| formula | space group | case | theory | remark | result | lab value |
|---|---|---|---|---|---|---|
| Pt2Mo-type VNi<sub>2</sub> | Immm | - | PBEsol | - | lattice parameter a 2.4956 angstrom; unit-cell parameter b 3.5206 angstrom; lattice parameter c 7.505 angstrom | a = 2.559, b = 3.549, c = 7.641 Å (diffraction, on the paper's own axes) |
| ZrO<sub>2</sub> in the polar orthorhombic Pca2_1 structure with Al replacing 6.25% and Y replacing 6.25% of the cations, charge-balanced by vacancies on 3.12% of the O sites | - | 0 GPa, Zr<sub>28</sub>Al<sub>2</sub>Y<sub>2</sub>O<sub>62</sub> quasirandom supercell, single configuration | HSE06 | not checked against measurements; a more distorted form of the stress-free polar phase is lower | lattice parameter a 5.282 angstrom; b-axis lattice parameter 5.066 angstrom; lattice constant c 5.089 angstrom | - |
| tetragonal ordered PtCd<sub>0.5</sub>Zn<sub>0.5</sub> | P4/mmm | - | PBEsol | - | lattice parameter a 2.9024 angstrom; lattice parameter c 7.249 angstrom | a = 2.9, c = 7.24 Å (Guinier powder diffraction) |
| layered hexagonal Al<sub>0.83</sub>Sc<sub>0.17</sub>N doped with 2.08 cat% Y, held flat | - | 0 GPa, Al<sub>39</sub>Sc<sub>8</sub>YN<sub>48</sub> quasirandom supercell, single configuration | r2SCAN+rVV10 | not checked against measurements | lattice parameter a 3.376 angstrom; lattice constant c 4.233 angstrom | - |
| aluminum-doped ZrO<sub>2</sub> in the polar Pca2_1 phase, Al on 6.25% of cation sites with compensating V_O on 1.56% of O sites | - | 0 GPa, Zr<sub>30</sub>Al<sub>2</sub>O<sub>63</sub> quasirandom supercell, single configuration | LDA | not checked against measurements | lattice parameter a 5.190 angstrom; b-axis lattice parameter 5.000 angstrom; lattice constant c 5.020 angstrom | - |
| Hf<sub>0.5</sub>Zr<sub>0.5</sub>O<sub>2</sub> in the polar orthorhombic Pca2_1 structure with Y replacing 3.12% and Gd replacing 3.12% of the cations, charge-balanced by vacancies on 1.56% of the O sites | - | 0 GPa, Hf<sub>15</sub>Zr<sub>15</sub>YGdO<sub>63</sub> quasirandom supercell, single configuration | PBEsol | not checked against measurements | lattice parameter a 5.256 angstrom; b-axis lattice parameter 5.050 angstrom; lattice constant c 5.085 angstrom | - |
| TiO<sub>2</sub> with a rutile-type crystal structure | - | (111) film clamped to the lattice of SnO2, space group Cc, the ideal rutile cell's axes a ≤ b | PBEsol | not checked against measurements | lattice parameter a 4.768 angstrom; unit cell parameter b 4.768 angstrom; lattice parameter c 2.947 angstrom; volume per formula unit 33.38 Å3; maximum lattice angle deviation from 90° 3.3 ° | - |
| scandium-doped wurtzite GaN (50% of cation sites) with dopants filling consecutive basal planes in turn | - | Ga<sub>24</sub>Sc<sub>24</sub>N<sub>48</sub> cell at its equilibrium lattice parameters | HSE06 | - | lattice parameter a 3.342 angstrom; lattice constant c 5.310 angstrom | - |